{"formula": "scheelite-type ScVO4", "sg": "I41/a", "xc": "r2SCAN+D3(BJ)", "mean electronic relative permittivity": 5.550, "long-wavelength refractive index (mean over directions)": 2.356, "birefringence (extraordinary less ordinary index)": -0.162}
{"formula": "ZrWNb₂", "sg": "Fm3̄m", "case": "constrained to the ZrWMo₂ lattice", "xc": "PBEsol", "density of states within about 0.2 eV of the Fermi level [states/eV per atom]": 1.210, "mean Fermi velocity [10⁵ m/s]": 5.349, "Drude plasma energy (mean over directions) [eV]": 8.582, "resistivity times mean free path, ρλ (mean over directions) [10⁻¹⁶ Ω m²]": 4.304}
{"formula": "SrAl₂H₂", "sg": "P3̄m1", "xc": "PET-OMAD-S (machine-learned potential)", "formation energy [eV per atom]": -0.3}
{"formula": "Cs3KLi2P2", "sg": "Pm", "case": "+2.25% shear strain between [001] and [010]", "xc": "PBEsol", "remark": "doubtful", "static dielectric constant": 16}
{"formula": "CdZn₂HgSTe₃", "sg": "Amm2", "xc": "HSE06", "volume [Å³ per atom]": 30}
{"formula": "AgNCO", "sg": "P2₁/m", "xc": "rev-vdW-DF2", "remark": "without LO-TO splitting", "highest zone-center phonon frequency [cm⁻¹]": 2216, "experiment": "highest zone-centre phonon 2152 cm⁻¹ (powder, FT-IR absorption)"}
{"formula": "Ga7PSb6", "sg": "I-4m2", "xc": "BEEF-vdW", "formation energy [eV per atom]": -0.2}
{"formula": "Mg₂ScSn", "sg": "P4/mmm", "xc": "LDA", "formation energy [eV per atom]": -0.4}
{"formula": "Sr₂Au₃Ga", "sg": "Pmm2", "xc": "HSE06", "volume [Å³ per atom]": 26}
{"formula": "Ruddlesden-Popper Ba2ZrO4", "sg": "I4/mmm", "case": "at 12 GPa", "xc": "r²SCAN", "change in volume [%]": -8.042}
{"formula": "Sr₃AlO", "sg": "Pm3̄m", "case": "constrained to the Sr₃InO lattice", "xc": "SevenNet-l3i5 (machine-learned potential)", "remark": "without LO-TO splitting", "highest zone-center phonon frequency [cm⁻¹]": 229}
{"formula": "NiC₂N₂S₂", "sg": "P1̄", "xc": "PBEsol+DMFT", "largest lasting moment of a d shell in the paramagnet [μB]": 1.769, "largest instantaneous moment of a d shell [μB]": 1.847}
{"formula": "SnTiO₃", "sg": "P2₁/m", "case": "under biaxial strain of -2.4% in the (010) plane", "xc": "DSH", "computed smallest direct gap [eV]": 3.497}
{"formula": "La2Ag3Ga", "sg": "Cm", "xc": "HSE06", "volume [Å³ per atom]": 24}
{"formula": "Fr₂LuAgBr₆", "sg": "Fm3̄m", "case": "uniaxial strain ε = -0.75% along [110]", "xc": "PET-MAD-S 1.6 (machine-learned potential)", "volume [Å³ per atom]": 35}
{"formula": "Sc₃InN₄", "sg": "I4/mmm", "xc": "PBEsol", "lowest optical phonon at the zone centre (negative if imaginary) [cm⁻¹]": 169.2, "mean lattice thermal conductivity at 300 K [W/(m K)]": 16.37, "lattice thermal conductivity across the c axis at 300 K [W/(m K)]": 17.21, "lattice thermal conductivity along the c axis at 300 K [W/(m K)]": 14.68, "mean lattice thermal conductivity at 300 K with a single isotope of each element [W/(m K)]": 16.38}